Simulation summary

trigonal Sr$_{4}$Ag$_{4}$AsPBi$_{2}$ [#156], 1 + 1 superlattice by PET-MAD-S 1.6 (machine-learned potential) => arithmetic mean of the Voigt and Reuss shear moduli 27.46 GPa, isotropic Young's modulus in the Voigt–Reuss–Hill (VRH) scheme 68.33 GPa, elastic constant C$_{11}$ 103.7 GPa, elastic constant C$_{12}$ 44.56 GPa, elastic constant C$_{13}$ 19.17 GPa, elastic constant C$_{33}$ 56.10 GPa
hexagonal TaB$_{2}$ by PET-OMAD-S (machine-learned potential) => arithmetic mean of the Voigt and Reuss shear moduli 181.9 GPa, isotropic Young's modulus in the Voigt–Reuss–Hill (VRH) scheme 445.1 GPa, elastic constant C$_{11}$ 521.5 GPa, elastic constant C$_{12}$ 123.1 GPa, elastic constant C$_{13}$ 190.3 GPa, elastic constant C$_{33}$ 372.6 GPa [measured: shear modulus = 228 GPa (powder), Young's modulus = 550 GPa]
monoclinic La$_{2}$TeSO$_{2}$ [#12], 4 + 4 superlattice by SevenNet-l3i5 (machine-learned potential) => arithmetic mean of the Voigt and Reuss shear moduli 29.79 GPa, isotropic Young's modulus in the Voigt–Reuss–Hill (VRH) scheme 78.51 GPa, Voigt-Reuss-Hill Poisson ratio ν$_{VRH}$ 0.318, v$_{L}$ (polycrystal) 4.306 km s⁻¹, transverse elastic wave velocity in the polycrystal 2.225 km s⁻¹, Θ$_{D}$ (elastic) 266.3 K
orthorhombic BiSnNi$_{4}$Sb$_{2}$ [#25], 1 + 1 superlattice by PET-OMat-S (machine-learned potential) => arithmetic mean of the Voigt and Reuss shear moduli 31.32 GPa, isotropic Young's modulus in the Voigt–Reuss–Hill (VRH) scheme 84.75 GPa, Voigt-Reuss-Hill Poisson ratio ν$_{VRH}$ 0.353, v$_{L}$ (polycrystal) 3.792 km s⁻¹, transverse elastic wave velocity in the polycrystal 1.808 km s⁻¹, Θ$_{D}$ (elastic) 233.4 K
tetragonal Li$_{2}$BaO$_{2}$ [#141] by rigid-ion Morse (force field) => arithmetic mean of the Voigt and Reuss shear moduli 19.65 GPa, isotropic Young's modulus in the Voigt–Reuss–Hill (VRH) scheme 52.00 GPa, elastic constant C$_{11}$ 88.69 GPa, elastic constant C$_{12}$ 7.18 GPa, elastic constant C$_{13}$ 35.03 GPa, elastic constant C$_{33}$ 134.0 GPa
V6PdPt [P-4m2], 2 + 2 superlattice by PET-OMAD-S (machine-learned potential) => arithmetic mean of the Voigt and Reuss shear moduli 94.54 GPa, isotropic Young's modulus in the Voigt–Reuss–Hill (VRH) scheme 247.2 GPa, Voigt-Reuss-Hill Poisson ratio ν$_{VRH}$ 0.308, v$_{L}$ (polycrystal) 6.014 km s⁻¹, transverse elastic wave velocity in the polycrystal 3.170 km s⁻¹, Θ$_{D}$ (elastic) 444.3 K
monoclinic Pd$_{2}$Pt$_{2}$W [#12] by MACE-MPA-0 (machine-learned potential) => arithmetic mean of the Voigt and Reuss shear moduli 99.36 GPa, isotropic Young's modulus in the Voigt–Reuss–Hill (VRH) scheme 264.3 GPa, Voigt-Reuss-Hill Poisson ratio ν$_{VRH}$ 0.330, v$_{L}$ (polycrystal) 4.795 km s⁻¹, transverse elastic wave velocity in the polycrystal 2.416 km s⁻¹, Θ$_{D}$ (elastic) 324.5 K
orthorhombic Ni$_{2}$Co$_{2}$ZrMg [#44], 1 + 1 superlattice by EAM (force field) => arithmetic mean of the Voigt and Reuss shear moduli 58.72 GPa, isotropic Young's modulus in the Voigt–Reuss–Hill (VRH) scheme 156.0 GPa, highest zone-center phonon frequency of the computed cell 355.7 cm^-1, Voigt-Reuss-Hill Poisson ratio ν$_{VRH}$ 0.328, v$_{L}$ (polycrystal) 5.750 km s⁻¹, transverse elastic wave velocity in the polycrystal 2.909 km s⁻¹